DFT results

HfTiRu2O8 (space group P2/m); PET-MAD-S 1.6 (machine-learned potential); cell volume per atom 11.1 Å³/atom
ordered Zr₀.₅Hf₀.₅Se₂ (space group #115), 0.5 GPa; DFT (PBEsol); cell volume per atom 23.0 Å³/atom
ThNi2P2 (space group P4/nmm), +0.75% biaxial strain in the (100) plane; DFT (PBEsol); cell volume per atom 14.8 Å³/atom
C₂O₆Sn (space group #21), 2.5 GPa; DFT (r2SCAN); cell volume per atom 10.1 Å³/atom
rock salt PSc; DFT-LDA; cell volume per atom 17.6 Å³/atom; vs experiment: volume 18.74 Å³/atom (diffraction)
AlO₃Sc (space group #12), under biaxial strain of +3% in the (001) plane; PET-OMat-S (machine-learned potential); cell volume per atom 12.0 Å³/atom; vs experiment: unstrained AlO3Sc (Pnma): volume 9.30 Å³/atom (283 K, diffraction)
CS₂Sn₂ (space group #139); r2SCAN+rVV10; cell volume per atom 18.1 Å³/atom
Co2NiAl (space group I4/mmm); SevenNet-0 (machine-learned potential); cell volume per atom 11.4 Å³/atom
PbSnAs2 (space group R3m); DFT (PBEsol); cell volume per atom 29.6 Å³/atom
AuCuSn2 (space group R3), -1% biaxial strain in the (0001) plane; DFT (PBE); cell volume per atom 21.4 Å³/atom
AlGa₂O₆Sc (space group #187); DFT (PBE); cell volume per atom 10.9 Å³/atom
MoS₂Se₆W₃ (space group #6), ε_[010] = -1.5%, uniaxial; PET-MAD-S 1.6+D3(BJ) (machine-learned potential); cell volume per atom 19.9 Å³/atom
K₂NbO₆Ta (space group #99); DFT (PBE); cell volume per atom 13.2 Å³/atom
AlAs₅GaIn₃ (space group #160); DFT-LDA; cell volume per atom 25.7 Å³/atom
Ag₂In₂SeTe₃ (space group #5), under biaxial strain of -1.2% in the (001) plane; DFT (PBEsol); cell volume per atom 31.0 Å³/atom
Hf₂N₄TiZr (space group #10); DFT (PBEsol); cell volume per atom 11.0 Å³/atom
Al₃AsP₂ (space group #44); DFT (PBEsol); cell volume per atom 21.2 Å³/atom
Al₂C₅Ta₃ (space group #12); DFT (r2SCAN); cell volume per atom 10.6 Å³/atom
LiGaSiO4 (space group C2/m); DFT (r2SCAN); cell volume per atom 9.4 Å³/atom; vs experiment: LiGaSiO4 (R3): volume 11.64 Å³/atom (diffraction)
spinel In₂MnO₄, under biaxial strain of +1.5% in the (001) plane; DFT (r2SCAN); cell volume per atom 13.3 Å³/atom
CoNiSi₂ (space group #4), ε_[001] = +1%, uniaxial; MACE-MPA-0 (machine-learned potential); cell volume per atom 11.0 Å³/atom
rock salt BrRb (space group #225); DFT (r2SCAN); cell volume per atom 41.6 Å³/atom; vs experiment: volume 40.65 Å³/atom (diffraction)
Ag₃In₂Sn₂ (space group #12); DFT (PBE); cell volume per atom 22.7 Å³/atom
Ni₂Pt (space group #164); EAM (force field); cell volume per atom 12.0 Å³/atom
Cu₂O (space group #224); PET-OMat-S (machine-learned potential); cell volume per atom 13.1 Å³/atom; vs experiment: volume 12.97 Å³/atom (diffraction)
Nd₂O₇V₂ (space group #227); PET-OMat-S (machine-learned potential); cell volume per atom 12.6 Å³/atom
MoSi₄Ti (space group #22), ε_[100] = -2%, uniaxial; DFT (PBEsol); cell volume per atom 13.3 Å³/atom
Ge₂Ru₆Si (space group #174), under biaxial strain of -0.5% in the (0001) plane; PW91; cell volume per atom 14.2 Å³/atom
H₂Na₂OTe (space group #6); SevenNet-0 (machine-learned potential); cell volume per atom 19.0 Å³/atom
ordered TiGe₀.₅Si₁.₅ (space group #5); DFT-LDA; cell volume per atom 13.9 Å³/atom
Ge₃LaRh (space group #107), under biaxial strain of -1.5% in the (110) plane; DFT (r2SCAN); cell volume per atom 19.5 Å³/atom
cubic perovskite PbSnO3 (space group Pm-3m); DFT-LDA; cell volume per atom 13.2 Å³/atom; vs experiment: PbSnO3 (Fd-3m): volume 15.39 Å³/atom (diffraction)